{"formula": "BiInO3", "sg": "Pnma", "xc": "DFT (r2SCAN)", "volume [Å³/atom]": 13.7, "expt.": "volume = 13.99 Å³/atom (diffraction)"}
{"formula": "Ag2Ga2SSe3", "sg": "P1", "xc": "DFT (PBEsol)", "volume [Å³/atom]": 23.2}
{"formula": "ordered Sn0.5Ge0.5C", "sg": "No. 38", "xc": "DFT (PBEsol)", "remark": "doubtful: it relaxed to a cell whose proportions differ from the given one's by over 8%", "volume [Å³/atom]": 19.3}
{"formula": "Au5CuBi4", "sg": "No. 79", "xc": "DFT (r2SCAN)", "volume [Å³/atom]": 22.6}
{"formula": "Al2SbAs", "sg": "Cmmm", "xc": "PET-OMAD-S (machine-learned potential)", "volume [Å³/atom]": 27.2}
{"formula": "FrLuS2", "sg": "No. 166", "xc": "DFT (PBEsol)", "volume [Å³/atom]": 27.4}
{"formula": "CaYO4", "sg": "Cm", "xc": "DFT (PBEsol)", "volume [Å³/atom]": 13.3}
{"formula": "Sr2Ga3", "sg": "No. 63", "xc": "DFT (PBEsol)", "volume [Å³/atom]": 27.1}